{"compound": "HfSn₃O₈", "space_group": "I4̄2m, No. 121", "system": "5 GPa", "method": "DFT-PBEsol", "mean electron mass [m_e]": 0.23}
{"compound": "CoNiTi₂O₆", "space_group": "R3, No. 146", "method": "MACE-MPA-0 (machine-learned potential)", "bulk modulus [GPa]": 179}
{"compound": "K₈LiAlP₄", "space_group": "C2/m, No. 12", "system": "(010)-plane biaxial strain: +1.5%, cell clamped out of plane", "method": "SevenNet-l3i5 (machine-learned potential)", "energy relative to the unstrained cell [meV/atom]": 1.489, "mean in-plane stress, positive in tension [GPa]": 0.417}
{"compound": "AuSn₂", "space_group": "I4/mmm, No. 139", "method": "DFT-PBE", "density of states within about 0.2 eV of the Fermi level [states/eV per atom]": 0.363, "mean Fermi velocity [10⁵ m/s]": 9.395}
{"compound": "iron dichloride (FeCl₂)", "space_group": "R3̄m, No. 166", "system": "-0.75% equibiaxial strain in (0001)", "method": "rev-vdW-DF2", "density of states within about 0.2 eV of the Fermi level [states/eV per atom]": 0.777, "mean Fermi velocity [10⁵ m/s]": 1.550, "spin polarisation near the Fermi level [%]": -100, "largest spin moment on one atom [μB]": 3.493, "energy relative to the unstrained cell [meV/atom]": 0.780, "mean in-plane stress, positive in tension [GPa]": -0.687, "experimental value": "unstrained FeCl2 (R-3m): ordered moment = 4.5 μB (for Fe)"}
{"compound": "BiRuO3", "space_group": "R3c", "method": "MACE-MPA-0 (machine-learned potential)", "bulk modulus [GPa]": 123}
{"compound": "CsCuZrN2", "space_group": "P-4m2", "method": "DFT-PBEsol", "mean electron mass [m_e]": 0.31}
{"compound": "GaBP₂", "space_group": "P6̄m2, No. 187", "method": "PET-OMat-S (machine-learned potential)", "remark": "doubtful: it includes the strain energy of another functional's geometry", "energy of formation [eV/atom]": 0.48}
{"compound": "MnFe10Cu4Ge5", "space_group": "R-3m", "method": "DFT-PBE", "net moment [μB/atom]": 0.98}
{"compound": "ordered Ge₀.₂Si₀.₈C", "space_group": "I4̄, No. 82", "system": "-1% [110] uniaxial strain", "method": "DFT (LDA)", "calculated band gap [eV]": 1.37}
{"compound": "ordered Mg₀.₂₅Zn₀.₇₅O", "space_group": "P3m1, No. 156", "system": "-1.6% equibiaxial strain in (0001)", "method": "DFT-r2SCAN", "strain normal to the (0001) plane [%]": 1.588}
{"compound": "stannite-type copper zinc tin selenide", "method": "DFT-PBEsol", "volume [Å³/atom]": 22.7, "experimental value": "volume = 22.93 Å³/atom (diffraction)"}
{"compound": "ScSbSeTe₂", "space_group": "P2₁/m, No. 11", "system": "-1.5% equibiaxial strain in (001)", "method": "r²SCAN+D3(BJ)", "lattice constant a [Å]": 7.273, "lattice constant b [Å]": 3.990, "lattice constant c [Å]": 10.57, "density [g/cm³]": 5.604, "mean distance to the nearest neighbour [Å]": 2.760, "shortest distance from Sc to its first shell of neighbours [Å]": 2.663}
{"compound": "MgPbS2", "space_group": "Pmmn", "system": "+2% uniaxial strain along [100]", "method": "DFT-PBEsol", "remark": "without LO-TO splitting", "top optical phonon [cm-1]": 266}
{"compound": "Na₅InSe₂S₂", "space_group": "P2₁, No. 4", "method": "PET-OMat-S (machine-learned potential)", "energy of formation [eV/atom]": -1.02}
{"compound": "TiPt₃Se₄Te₄", "space_group": "P3m1, No. 156", "method": "PBE+D3(BJ)", "density of states within about 0.4 eV of the Fermi level [states/eV per atom]": 0.355}
{"compound": "CsCl-type CaTl", "space_group": "Pm-3m", "system": "+2.25% shear strain between [001] and [110]", "method": "DFT-r2SCAN", "density of states within about 0.2 eV of the Fermi level [states/eV per atom]": 0.451, "mean Fermi velocity [10⁵ m/s]": 10.00, "energy relative to the unstrained cell [meV/atom]": 1.473, "shear stress [GPa]": 0.730}
{"compound": "InGaPAs", "space_group": "Pmm2", "method": "PET-MAD-S 1.6+D3(BJ) (machine-learned potential)", "remark": "without LO-TO splitting", "top optical phonon [cm-1]": 325}
{"compound": "NbMo2ReS8", "system": "sheet, +3% biaxial strain in its plane", "method": "DFT-PBEsol", "mean distance to the nearest neighbour [Å]": 2.409, "height between the outermost atoms [Å]": 3.125, "shortest distance from Mo to its first shell of neighbours [Å]": 2.405, "longest distance from Mo to its first shell of neighbours [Å]": 2.425}
{"compound": "anatase hafnium(IV) oxide", "method": "PBEsol0", "calculated smallest direct gap [eV]": 7.155, "experimental value": "HfO2 (phase not stated): smallest direct gap = 5.9 eV"}
{"compound": "ordered InP₀.₅As₀.₅", "space_group": "P3m1, No. 156", "method": "GFN1-xTB (tight binding)", "volume [Å³/atom]": 27.2}
{"compound": "Ga₂AlBi₃", "space_group": "P3̄m1, No. 164", "method": "DFT-PBEsol", "remark": "doubtful: the k-mesh, or the interpolation on it, may be too coarse", "density of states within about 0.2 eV of the Fermi level [states/eV per atom]": 0.525}
{"compound": "PdCo₂", "space_group": "P3̄m1, No. 164", "method": "PET-OMat-S (machine-learned potential)", "energy of formation [eV/atom]": 0.07}
{"compound": "ordered Ba₀.₅Ca₀.₅ZrO₃", "space_group": "Imm2, No. 44", "method": "SevenNet-l3i5 (machine-learned potential)", "volume [Å³/atom]": 14.5}